First-principles data

DFT-PBEsol predicts that zinc-blende ZnS (F-43m) has a density of 4.208 g/cm³, a mean distance to the nearest neighbour of 2.320 Å, a lattice constant a of 5.358 Å and a mean distance from the Zn site to its 4 nearest neighbours of 2.320 Å. In the lab, it shows a density of 4 g/cm³ (sphalerite, specific gravity) and a = 5.42 Å (β).

WC predicts that ZrW2N3 (Immm) has a formation energy of -0.88 eV/atom.

SevenNet-l3i5 (machine-learned potential) gives tetragonal Cs2LiGaBr6 (No. 123) (remark: without LO-TO splitting) a highest zone-center phonon frequency of 271 cm-1.

DFT (LDA) predicts that antifluorite K2O (-1.6% uniaxial deformation along [111]) has an energy relative to the unstrained cell of 0.474 meV/atom and a uniaxial stress, positive in tension of -0.480 GPa.

DFT-PBEsol gives a 2D sheet of ZrPtSe2Te2 (under an in-plane biaxial strain of +1.5%) a mean electron effective mass of 0.46 m_e.

MACE-MPA-0 (machine-learned potential) gives tetragonal Cs2ClBr (No. 123) (biaxially strained by +3% in the (001) plane) a volume of 41.7 Å³/atom.

DFT-PBEsol predicts that hexagonal Ti2P4Te (No. 187) (using the Ti2P4Se cell parameters) has a calculated band gap of 0.00 eV.

revPBE+D3(BJ) predicts that epsilon-InSe (P-6m2) has a volume of 28.8 Å³/atom.

DFT-PBE gives tetragonal CoCuAl2 (No. 123) a volume of 12.4 Å³/atom.

r2SCAN+D3(BJ) gives trigonal MoSeS (No. 164) (biaxially strained by +1.6% in the (0001) plane) a lattice constant a of 3.285 Å, a lattice constant c of 25.18 Å, a density of 5.843 g/cm³, a mean distance to the nearest neighbour of 2.476 Å, a shortest distance from S to its first shell of neighbours of 2.429 Å and a longest distance from S to its first shell of neighbours of 2.430 Å.

DFT-PBE predicts that tetragonal ZrHfO4 (No. 115) (+3.6% strain along [110], no Poisson relaxation) has a lowest optical phonon at the zone centre (negative if imaginary) of -65.67 cm⁻¹ and a mean electronic relative permittivity of 5.283.

DFT-PBEsol predicts that tetragonal HfZr3O8 (No. 111) has a lattice constant a of 5.060 Å, a lattice constant c of 5.165 Å, a density of 7.284 g/cm³ and a mean distance to the nearest neighbour of 2.066 Å.

PET-OMAD-S (machine-learned potential) gives trigonal Hf4TiTa5Si6 (No. 143) (remark: without LO-TO splitting) a highest zone-center phonon frequency of 407 cm-1.

DFT-r2SCAN predicts that Hf2ZrNbSi4 (Pmm2) has a density of 7.845 g/cm³, a mean distance to the nearest neighbour of 2.660 Å, a lattice constant a of 3.758 Å, a lattice constant b of 7.538 Å, a lattice constant c of 4.882 Å and a mean distance from the Nb site to its 6 nearest neighbours of 2.653 Å.

DFT-HSE06 gives CdIn2SiO6 (P-6m2) a calculated band gap of 0.00 eV.

CHGNet 0.3.0+D3(BJ) (machine-learned potential) predicts that perovskite KNiF3 (Pm-3m) (+1.6% biaxial strain in the (001) plane, other dimensions held) (remark: without LO-TO splitting) has a highest zone-center phonon frequency of 299 cm-1. In experiments on unstrained KNiF3 (cubic perovskite, Pm-3m), the highest zone-centre phonon is 458 cm⁻¹ (highest of three infrared-active f1u modes, infrared absorption).

PBE+U gives orthorhombic EuSrZr2O6 (No. 65) a net magnetic moment of 0.70 μB/atom.

DFT-PBE predicts that trigonal CoPt2Si6 (No. 164) has a calculated band gap of 0.00 eV.

DFT-PBEsol predicts that orthorhombic Sr2OCl2 (No. 65) (under 6 GPa) (remark: doubtful) has a hole mass (harmonic mean over directions) of 1.887 m_e.

LDA+U gives tetragonal MnO2 (No. 102) a net magnetic moment of 0.00 μB/atom.

GFN1-xTB (tight binding) gives trigonal Mo2SSe3 (No. 156) (remark: doubtful: it relaxed to a cell whose proportions differ from the given one's by over 8%) a hole mass (harmonic mean over directions) of 1.375 m_e.

vdW-DF-cx predicts that hexagonal Cr3Fe3Sn2 (No. 187) has a net magnetic moment of 0.87 μB/atom.

PET-OMAD-S (machine-learned potential) predicts that orthorhombic Au3Cu3Bi2 (No. 38) has a bulk modulus of 104 GPa.

DFT (LDA) predicts that trigonal ScGe2GaTe5 (No. 156) has a density of states at the Fermi level of 0.420 states/eV per atom.

DFT-PBEsol gives rhombohedral ScZnAlO4 (No. 160) a shear modulus (Hill average) of 70.49 GPa, a Young's modulus (Hill average) of 187.7 GPa, an elastic constant C11 of 284.3 GPa, an elastic constant C12 of 138.3 GPa and an elastic constant C13 of 130.1 GPa.

DFT-PBEsol gives tetragonal AlGaAs2 (No. 115) (using the AlGaP2 cell parameters) a mean distance to the nearest neighbour of 2.360 Å and a mean distance from the As site to its 4 nearest neighbours of 2.361 Å.

MACE-MPA-0+D3(BJ) (machine-learned potential) predicts that zinc-blende AlN (biaxially strained by -2% in the (111) plane) has an energy relative to the unstrained cell of 13.45 meV/atom and a mean in-plane stress, positive in tension of -10.56 GPa.

DFT-PBE gives a 2D sheet of RuFeCS a density of states within about 0.2 eV of the Fermi level of 0.908 states/eV per atom, a spin polarisation near the Fermi level of -12.94 % and a largest spin moment on one atom of 0.655 μB.

DFT-r2SCAN gives orthorhombic InS (No. 58) (relaxed from P21/c) an energy relative to the Pnnm structure of 0.00 meV/atom.

SevenNet-0 (machine-learned potential) gives tetragonal Cd4GeSiO8 (No. 82) an elastic constant C44 of 32.79 GPa.

r2SCAN+SOC predicts that SnGe (Imm2) has a calculated band gap of 0.00 eV.

PET-MAD-S 1.6 (machine-learned potential) predicts that 2H-SiC (-1.2% uniaxial deformation along [1-100]) has a volume of 10.3 Å³/atom. Measurements on unstrained SiC (P63mc) find a volume of 10.34 Å³/atom (diffraction).